NiBi₃ (space group Pnma, #62)
functional: r2SCAN+rVV10
calculated energy band gap: 0.0 eV
experiment: band gap = 0 eV (orthorhombic, a metal, no gap)

KBeP (space group P4/nmm, #129)
functional: DFT-HSE06
calculated energy band gap: 2.0 eV

LiPbBr₃ (space group R3c, #161)
functional: DFT-HSE06
calculated energy band gap: 4.3 eV

VNi₆Al (space group Fm3̄m, #225)
functional: DFT-r2SCAN
calculated energy band gap: 0.0 eV

MnV₂O₇ (space group R3̄, #148)
functional: r2SCAN+U
calculated energy band gap: 2.5 eV

BaSiAs₂ (space group I4̄m2, #119)
functional: DFT-r2SCAN
calculated energy band gap: 0.1 eV

PdGe₂Te₄ (space group R3̄m, #166)
functional: DFT-r2SCAN
calculated energy band gap: 0.0 eV

Li₄Ba₃As₄ (space group Immm, #71)
functional: DFT-HSE06
calculated energy band gap: 0.5 eV

Ba₂H₂Te (space group P3̄m1, #164)
functional: DFT-HSE06
calculated energy band gap: 2.6 eV

cadmium aluminum selenide (space group Fd3̄m, #227)
functional: DFT-HSE06
calculated energy band gap: 2.4 eV
experiment: CdAl2Se4 (I-4): band gap = 3.07 eV (single crystal, 85 K, transmittance and reflectance)

Cs20K6Si6O25 (space group P1)
functional: DFT-r2SCAN
calculated energy band gap: 1.2 eV

rutile iron dioxide
functional: DFT-HSE06
calculated energy band gap: 2.3 eV

potassium iodide (space group Cmcm, #63)
functional: DD-RSH-CAM with spin-orbit coupling
calculated energy band gap: 6.0 eV
experiment: KI (Fm-3m): band gap = 6.3 eV (direct)

stannic fluoride (space group I4/mmm, #139)
functional: DFT-HSE06
calculated energy band gap: 5.7 eV

BaW₂S₇ (space group C2, #5)
functional: DD-r2SCANH with spin-orbit coupling
calculated energy band gap: 3.0 eV

TlBiF8 (space group Cmmm)
functional: optB86b-vdW
calculated energy band gap: 1.8 eV

ordered Mg₀.₅Zn₀.₅O (space group I4₁/amd, #141)
functional: DD-r2SCANH with spin-orbit coupling
calculated energy band gap: 5.1 eV
experiment: Mg0.5Zn0.5O (alloy): band gap = 4.5 eV (film)

Ca₂PI (space group R3̄m, #166)
functional: DFT-HSE06
calculated energy band gap: 2.4 eV

TlAs₄O₆I (space group P6/mmm, #191)
functional: DFT-HSE06
calculated energy band gap: 3.7 eV

CrB-type ZrAl
functional: DFT (LDA)
calculated energy band gap: 0.0 eV
experiment: band gap = 0 eV (metallic, no gap)

Na2ZnCl4 (space group Fd-3m)
functional: r2SCAN+rVV10
calculated energy band gap: 4.8 eV

Cs₂CdS₂ (space group Ibam, #72)
functional: DFT-HSE06
calculated energy band gap: 3.4 eV

cadmium dichloride (space group P3̄1m, #162)
functional: r2SCAN+D4
calculated energy band gap: 3.1 eV
experiment: CdCl2 (phase not stated): band gap = 6.7 eV (35 K, approximate, onset of interband transition above exciton peak, reflectance)

LaY₂O₃Br₃ (space group C2/m, #12)
functional: DD-r2SCANH with spin-orbit coupling
calculated energy band gap: 6.8 eV

pseudowollastonite (monocalcium silicate) (space group C2/c, #15)
functional: DFT-HSE06
calculated energy band gap: 6.5 eV

Ca₅Pt₂Bi (space group I4/mcm, #140)
functional: DFT-r2SCAN
calculated energy band gap: 0.0 eV

Rb₃BN₂ (space group I4/mmm, #139)
functional: r2SCAN+rVV10
calculated energy band gap: 1.5 eV

BaLa₃Ga₆ (space group Amm2, #38)
functional: DFT-r2SCAN
calculated energy band gap: 0.0 eV

tetragonal bismuth(III) oxychloride
functional: DFT-HSE06
calculated energy band gap: 3.6 eV
experiment: optical gap = 3.36 eV (at an unstated temperature, by diffuse reflectance, on a powder of 21 nm crystallites)

Gd₃Rh₄As₄ (space group Pmmm, #47)
functional: DFT-r2SCAN
calculated energy band gap: 0.0 eV

Ti₄N₅ (space group I4/m, #87)
functional: DFT-r2SCAN
calculated energy band gap: 0.0 eV

Rb₂ScInO₄ (space group P3̄m1, #164)
functional: DFT-HSE06
calculated energy band gap: 4.2 eV